DFT results

* trigonal CSi₅ (space group P3m1): LDA average volume per atom 16 Å³/atom
* tetragonal Al₂Y₃ (space group P4₂/mnm): LDA average volume per atom 24 Å³/atom
* trigonal As₃Ga₃N₄Sb₂ (space group P3m1): rVV10 average volume per atom 18 Å³/atom
* TiTaVSi6 (space group P2), -3% biaxial strain in the (001) plane: AM05 average volume per atom 13 Å³/atom
* Pb5Ge7 (space group C2): PBEsol average volume per atom 25 Å³/atom
* tetragonal Cu₂LiKBr₆ (space group I4̄m2), P = 1.5 GPa: r2SCAN average volume per atom 26 Å³/atom
* monoclinic Pd₂PtTiSi₄ (space group Pm), -1% strain applied along the [010] axis: PBEsol average volume per atom 15 Å³/atom
* rock salt WN: PBEsol average volume per atom 10 Å³/atom; vs measured: WN (P-6m2): volume 10.23 Å³/atom (diffraction)
* orthorhombic TiTaHf₂N₄ (space group Cmmm): PBEsol average volume per atom 11 Å³/atom
* Ti2CO2 (space group I-4m2), at 3 GPa: PBE average volume per atom 13 Å³/atom
* SrSc2HfO6 (space group Imm2): r2SCAN+rVV10 average volume per atom 13 Å³/atom
* Heusler SnNi₂Mn (space group Fm3̄m), +1% strain applied along the [110] axis: PBEsol average volume per atom 13 Å³/atom; vs measured: unstrained SnNi2Mn (Fm-3m): volume 13.85 Å³/atom (diffraction)
* orthorhombic Ir₂Se₃ (space group Pbcn), +1.5% biaxial strain parallel to (001): SevenNet-0 (machine-learned potential) average volume per atom 19 Å³/atom
* trigonal MoWS₃Te (space group P3m1), +1.6% biaxial strain parallel to (0001): PBE+D3(BJ) average volume per atom 19 Å³/atom
* tetragonal Ni₅Pt₂Fe (space group P4/mmm), +1.5% biaxial strain parallel to (001): PET-OMat-S (machine-learned potential) average volume per atom 12 Å³/atom
* tetragonal W₂P (space group I4₁/amd): PBE average volume per atom 16 Å³/atom
* hexagonal Pt₂Mn₃W₃ (space group P6̄m2): PBEsol average volume per atom 14 Å³/atom
* SrZrN2 (space group R-3m), -1.6% biaxial strain in the (0001) plane: PBE average volume per atom 14 Å³/atom
* cubic ZnLi (space group Pm3̄m): RPBE average volume per atom 15 Å³/atom; vs measured: ZnLi (Fd-3m): volume 15.14 Å³/atom (diffraction)
* monoclinic ScYSi₂O₇ (space group C2), +2% biaxial strain parallel to (010): PET-OMAD-S+D3(BJ) (machine-learned potential) average volume per atom 12 Å³/atom
* PbSnO3 (space group P4mm): rev-vdW-DF2 average volume per atom 14 Å³/atom; vs measured: PbSnO3 (Fd-3m): volume 15.39 Å³/atom (diffraction)
* tetragonal ZrTaBa₂O₆ (space group P4/mmm): MACE-MPA-0 (machine-learned potential) average volume per atom 15 Å³/atom
* tetragonal Zn₄CdTe₅ (space group I4̄m2): PBE average volume per atom 31 Å³/atom
* zinc blende GaN (space group F4̄3m): LDA average volume per atom 12 Å³/atom; vs measured: GaN (P63mc): volume 11.52 Å³/atom (diffraction)